BaInCrO<sub>4</sub> in P-6, No. 174
functional: PBE+U
maximum local spin moment: 2.980 Bohr magnetons

cubic LaAlO3 in Pm-3m, +1% biaxial strain in the (001) plane
functional: LAK
mean atomic volume: 11.2 Å³ per atom
experiment: unstrained LaAlO3 (Pm-3m): volume = 11.08 Å³/atom (diffraction)

PbCdS<sub>2</sub> in R3m, No. 160, using the PbCdSe<sub>2</sub> cell parameters
functional: DFT-PBE
⟨d<sub>NN</sub>⟩: 2.740 Å
avg. 1NN shell distance (S site): 2.760 Å

MgMnTi<sub>4</sub>O<sub>8</sub> in F-43m, No. 216
functional: DFT-PBEsol
mean atomic volume: 10.7 Å³ per atom

Nb<sub>2</sub>S<sub>5</sub> in Pmm2, No. 25
functional: DFT-PBEsol
heat of formation: -0.62 eV/atom

CaF<sub>2</sub> (calcium fluoride) in Pmc2<sub>1</sub>, No. 26
functional: PET-MAD-S 1.6+D3(BJ) (machine-learned potential)
heat of formation: -4.10 eV/atom
experiment: CaF2 (Fm-3m): formation enthalpy = -1228 kJ/mol, or -4.2425 eV/atom (298 K)

SrZnOsO4 in I4mm, at 3 GPa
functional: DFT-PBEsol
dilatation ΔV/V: -1.929 %

HfRuN<sub>2</sub> in P4/mmm, No. 123
functional: PET-OMat-S (machine-learned potential)
bulk modulus K: 262 GPa